DFT results

Calculations on In2CdO4 (I4/mmm) (at 4 GPa) with DFT-PBEsol yield a cell length a of 4.037 angstrom, a lattice parameter c of 10.89 angstrom, a theoretical density of 7.600 g cm⁻³, an avg. NN distance rNN of 2.157 angstrom and an average distance from the In site to its 4 nearest neighbors of 2.260 angstrom. Measurements on In2CdO4 (spinel, Fd-3m) at ambient pressure find a density of 6.92 g/cm³ (powder). With DFT-PBEsol, we obtain for Y2MnNiPb2 (P-4m2) a heat of formation of -0.29 eV atom⁻¹. With DFT-PBEsol, we obtain for strontium scandium tantalum oxide (Sr2ScTaO6) (Amm2) an average volume per atom of 13.2 A^3/atom. Calculations on barium iron sulfide (BaFe2S3) (Cmcm) (+0.75% strain applied along the [100] axis) with PET-MAD-S 1.6 (machine-learned potential) yield an average volume per atom of 19.9 A^3/atom. Measurements on unstrained BaFe2S3 (Cmcm) find a volume of 21.70 Å³/atom (diffraction). Calculations on Al3Ta3N8 (Pm) (-0.75% biaxial strain in the (001) plane) with DFT-PBEsol yield an average volume per atom of 13.2 A^3/atom. Calculations on KLiNbO6Ta (R3) with DFT-PBEsol yield a heat of formation of -2.66 eV atom⁻¹. With CHGNet 0.3.0 (machine-learned potential), we obtain for rock-salt AsY (Fm-3m) (ε = -2.25% along [001], all other strain components zero) a strain-induced change in total energy of 4.496 meV/atom and a σ (uniaxial, tension positive) of -2.665 GPa. Calculations on MgNiFe4O8 (R3m) (-1.6% biaxial strain in the (0001) plane) with DFT-PBEsol (remark: not the ground state; doubtful: a reported test of magnetic order or of stability may not show what is said of it) yield a magnetic moment of 0.67 μ_B/atom. Measurements on MgNiFe4O8 (alloy, Fd-3m) find a saturation moment per atom of 0.2132 μB (nanostructure, 5 K, SQUID saturation magnetization). Calculations on titanium tin oxide (Ti2Sn3O10) (P4_2/mnm) with rigid-ion Morse (force field) yield a bulk elastic modulus of 219 GPa. With DFT-r2SCAN, we obtain for AlC2Ta3 MAX phase (+3.6% biaxial strain in (0001), no Poisson relaxation) a N(E) within ~0.4 eV of EF of 0.275 states/eV per atom, a strain-induced change in total energy of 58.12 meV/atom and a mean in-plane normal stress in the tension-positive convention of 17.53 GPa. Calculations on BiO8Si2Ta (I-4m2) with DFT-PBE yield a heat of formation of -2.36 eV atom⁻¹. With DFT (LDA), we obtain for zirconium niobium nitride (ZrNb2N3) (Immm) a N(E) within ~0.2 eV of EF of 0.349 states/eV per atom. With PET-OMAD-S (machine-learned potential), we obtain for intermetallic PdCu7In4 (P-3m1) (-0.5% strain applied along the [11-20] axis) a strain-induced change in total energy of -0.528 meV/atom and a σ (uniaxial, tension positive) of 1.416 GPa. Calculations on ordered Cd0.5Zn0.5S (P3m1) with PBE+D4 (remark: without LO-TO splitting) yield a highest optical phonon frequency at Γ of 325 cm^-1. With DFT-PBE, we obtain for Ti6TaVC4 (Cm) (at 6 GPa) an average volume per atom of 12.6 A^3/atom. With DFT-PBEsol, we obtain for PbCd2S3 (Cmmm) an average volume per atom of 24.2 A^3/atom. With DFT (LDA), we obtain for O4SiZr (Cmmm) an average volume per atom of 10.0 A^3/atom. As measured, O4SiZr (I41/amd) has a volume of 10.86 Å³/atom (diffraction). Calculations on nickel indium antimonide (Ni2InSb) (Fm-3m) (P = 2 GPa) with DFT-PBEsol yield a N(E) within ~0.2 eV of EF of 0.511 states/eV per atom and a mean Fermi velocity ⟨vF⟩ of 4.736 10⁵ m/s. With PET-OMAD-S (machine-learned potential), we obtain for gallium niobium carbide (GaNbC2) (P6_3mc) an average volume per atom of 13.3 A^3/atom. With DFT-r2SCAN, we obtain for LiMn2AsO6 (Cmm2) a maximum local spin moment of 2.850 Bohr magnetons. Calculations on NbSSe (P-6m2) (ordered, space group P-6m2, 30% unlike pairs) with DFT-PBEsol (remark: doubtful) yield a N(E) within ~0.4 eV of EF of 0.706 states/eV per atom. With TPSS, we obtain for intermetallic TiZn2 (P6_3/mmc) (ε = -1.5% along [11-20], all other strain components zero) a magnetic moment of 0.41 μ_B/atom. Calculations on O6PbRuSrZr (Pmmm) (lattice parameters set to BaSrZrRuO6 values) with DFT-r2SCAN (remark: doubtful) yield a N(E) within ~0.2 eV of EF of 0.182 states/eV per atom, a spin polarization around the Fermi energy of -99.85 % and a maximum local spin moment of 1.439 Bohr magnetons. With DFT-PBEsol, we obtain for barium lead tin oxide (BaPbSn2O6) (I4mm) a theoretical density of 8.113 g cm⁻³, an avg. NN distance rNN of 2.175 angstrom, a cell length a of 5.808 angstrom, a lattice parameter c of 8.226 angstrom and an average distance from the Sn site to its 5 nearest neighbors of 2.053 angstrom. With AM05, we obtain for intermetallic AuInAl (F-43m) a N(E) within ~0.2 eV of EF of 0.306 states/eV per atom and a mean Fermi velocity ⟨vF⟩ of 11.78 10⁵ m/s. With r2SCAN+rVV10, we obtain for magnesium tin oxide (MgSnO2) (P4mm) a computed direct band gap of 2.415 eV. Calculations on intermetallic GaAl2 (P-3m1) (biaxial ε∥ = +1.2%, (0001) plane) with DFT-PBEsol yield a lowest q = 0 optical phonon frequency ν_opt (minus sign if imaginary) of 74.17 cm^-1. Calculations on intermetallic TiMo (R-3m) with rSCAN (remark: doubtful: it includes the strain energy of another functional's geometry) yield an energy relative to the Cmmm phase of 276.0 meV/atom. With LDA (VWN), we obtain for wurtzite CdSe (P63mc) (-2.4% biaxial strain in the (0001) plane) (remark: doubtful: the gap is so narrow that the bands may be inverted) a mh* (harmonic average over directions) of 0.086 m0. Experiment gives unstrained CdSe (P63mc) a hole mass of 0.6 m_e. Calculations on Rh2P (Fm-3m) (on the lattice of Rh2As) with DFT-PBEsol yield a bulk elastic modulus of 147 GPa. Calculations on titanium molybdenum sulfide (Ti3MoS8) (P-6m2) (+2.4% strain applied along the [11-20] axis) with DFT (LDA) (remark: doubtful) yield a N(E) within ~0.4 eV of EF of 0.307 states/eV per atom. With PBEsol0, we obtain for 3R-AlCuO2 (biaxial ε∥ = +2.4%, (0001) plane) a computed direct band gap of 4.911 eV.